Simulation summary

Within PBE, the Nb₂Zr (010) surface [Fmmm] (film thickness 14.8 Å) is found to have a calculated band gap of 0.00 eV.
A (100) film of MgZn (about 8 Å thick ({11-20} on the underlying hexagonal axes), with In for the outermost Mg) was studied in AM05, where its calculated band gap equals 0.00 eV.
Within revPBE, the MoTiN₂ (101̄0) surface [P3̄m1] (film thickness 7.4 Å) is found to have a calculated band gap of 0.00 eV.
Within AM05, delta′-Ti₂N is found to have a calculated band gap of 0.00 eV.
Within LDA, the AgSe (010) surface [C2/c] (film thickness 6.2 Å) is found to have a calculated band gap of 0.00 eV.
Experiment gives bulk Zr2CS (211 MAX phase, hexagonal, P63/mmc) a band gap of 0 eV (metallic, no gap). the Zr₂CS MAX phase (112̄0) surface (film thickness 8.5 Å) was studied in revPBE, where its calculated band gap equals 0.00 eV.
the ThSiO₄ (110) surface [I4₁/amd] (film thickness 12.6 Å) was studied in HSE06, where its calculated band gap equals 5.88 eV.
Within HSEsol, the AlInAs₂ (112̄0) surface [P3m1] (film thickness 6.2 Å) is found to have a calculated band gap of 1.54 eV.
Within PBE+D4, the InCuBaH₆ (110) surface [F4̄3m] (film thickness 8.1 Å) is found to have a calculated band gap of 0.00 eV.
the SnTiSr₂O₆ (100) surface [I4/m] (film thickness 8.5 Å) was studied in PBE0, where its calculated band gap equals 4.59 eV.
BiSrO₂Br [Cmcm] was studied in HSE06, where its calculated band gap equals 4.25 eV.
Measurements on bulk Te (P3121) find a band gap of 0.33 eV (0 K). the trigonal Te (0001) surface (film thickness 15.9 Å) was studied in PBEsol+D3, where its calculated band gap equals 0.00 eV.